DFT results

Ag8SnSe6 (Pmn21), +1.5% biaxial strain in the (001) plane
functional: GGA-PBE
mean atomic volume: 24.3 Å³/atom
measured: unstrained Ag8SnSe6 (Pmn21): volume = 22.80 Å³/atom (diffraction)

Ca1 Nb2 O6 Ta1 (Amm2, no. 38), biaxially strained by -4.5% in the (100) plane
functional: GGA-PBEsol
mean atomic volume: 11.7 Å³/atom

Pb2 Se1 Sn1 Te2 (Imm2, no. 44), biaxially strained by +1.6% in the (010) plane
functional: CHGNet 0.3.0 (machine-learned potential)
mean atomic volume: 33.1 Å³/atom

wurtzite CdS, -1.6% uniaxial deformation along [11-20]
functional: SevenNet-l3i5 (machine-learned potential)
mean atomic volume: 26.1 Å³/atom
measured: unstrained CdS (P63mc): volume = 25.12 Å³/atom (diffraction)

wurtzite CuCl (P63mc)
functional: optB88-vdW
mean atomic volume: 20.0 Å³/atom
measured: volume = 21.25 Å³/atom (diffraction)

Al2 Cu1 (P-3m1, no. 164), biaxially strained by -1% in the (0001) plane
functional: r2SCAN meta-GGA
mean atomic volume: 14.0 Å³/atom
measured: unstrained Al2 Cu1 (I4/mcm): volume = 14.96 Å³/atom (diffraction)

Ge2 Ni2 Pd1 Ru1 Si2 (Pm, no. 6)
functional: PET-OMat-S (machine-learned potential)
mean atomic volume: 13.9 Å³/atom

HfGeSi4N8 (R3m), -3% biaxial strain in the (10-10) plane
functional: DFT-LDA
mean atomic volume: 8.9 Å³/atom

Ta1 W3 (R-3m, no. 166)
functional: EAM (force field)
remark: doubtful: it relaxed to a cell whose proportions differ from the given one's by over 8%
mean atomic volume: 17.6 Å³/atom

Nb1 S1 Se1 (P-6m2, no. 187), +1.5% uniaxial deformation along [0001]
functional: PBE+D3(BJ)
mean atomic volume: 19.6 Å³/atom

anatase TiO2, at a pressure of 9 GPa
functional: PET-OMAD-S (machine-learned potential)
mean atomic volume: 10.8 Å³/atom
measured: TiO2 (I41/amd) at ambient pressure: volume = 11.36 Å³/atom (diffraction)

ordered MgS0.875Se0.125 (P3m1, no. 156), -1% uniaxial deformation along [1-100]
functional: GGA-PBE
mean atomic volume: 23.4 Å³/atom

HfGeO4 (Pmn21), +1.6% biaxial strain in the (001) plane
functional: PET-MAD-S 1.6 (machine-learned potential)
mean atomic volume: 17.9 Å³/atom
measured: unstrained HfGeO4 (I41/a): volume = 10.34 Å³/atom (diffraction)

NbTi3O8 (Pmm2), +2.4% biaxial strain in the (010) plane
functional: MACE-MPA-0 (machine-learned potential)
mean atomic volume: 18.5 Å³/atom

Mn1 O6 V2 (C2/m, no. 12)
functional: GGA-PBEsol
mean atomic volume: 12.9 Å³/atom
measured: volume = 11.39 Å³/atom (diffraction)

Mo1 N3 Nb2 (P-6m2, no. 187), -3% uniaxial deformation along [1-100]
functional: MACE-MPA-0 (machine-learned potential)
mean atomic volume: 10.5 Å³/atom

2H-InAs
functional: PBE+D3(BJ)
mean atomic volume: 28.8 Å³/atom
measured: InAs (F-43m): volume = 27.79 Å³/atom (diffraction)

ordered Sc0.25In0.75N (Pm-3m, no. 221), biaxially strained by -3% in the (001) plane
functional: GGA-PBEsol
mean atomic volume: 11.9 Å³/atom

beta-WP2, +1% uniaxial deformation along [010]
functional: PET-MAD-S 1.6 (machine-learned potential)
mean atomic volume: 14.9 Å³/atom
measured: unstrained WP2 (Cmc21): volume = 14.64 Å³/atom (diffraction)

Co6 Pd1 (C2/m, no. 12), biaxially strained by -2% in the (100) plane
functional: PET-OMat-S (machine-learned potential)
mean atomic volume: 11.3 Å³/atom

PbGe2C (R3m)
functional: rev-vdW-DF2
mean atomic volume: 22.0 Å³/atom

Bi3 In1 Se3 Te3 (R3m, no. 160)
functional: GFN1-xTB (tight binding)
mean atomic volume: 27.8 Å³/atom

MoSTe (R3m)
functional: PBE+D3(BJ)
mean atomic volume: 20.0 Å³/atom

Al1 Ta3 (Pm-3n, no. 223)
functional: GGA-PBEsol
mean atomic volume: 17.1 Å³/atom